rhombohedral ordered In0.5Al1.5O3 (R-3, no. 148) was studied in HSE03, where its computed band gap equals 5.3 eV.
MgCdZnO3 (P3m1) (+3% uniaxial strain along [0001]) was studied in PBE+D3, where its energy relative to the unstrained cell equals 5.694 meV/atom and its uniaxial stress, positive in tension equals 4.810 GPa.
hexagonal Mo1 Ni1 Si1 (P-62m, no. 189) (pressurized to 3 GPa) was studied in DFT-PBEsol, where its density of states within about 0.2 eV of the Fermi level equals 1.048 states/eV per atom.
Within PET-OMAD-S (machine-learned potential), zinc-blende CdSe (F-43m, no. 216) is found to have a volume of 28 Å³/atom. In experiments on CdSe (P63mc), the volume is 28.05 Å³/atom (diffraction).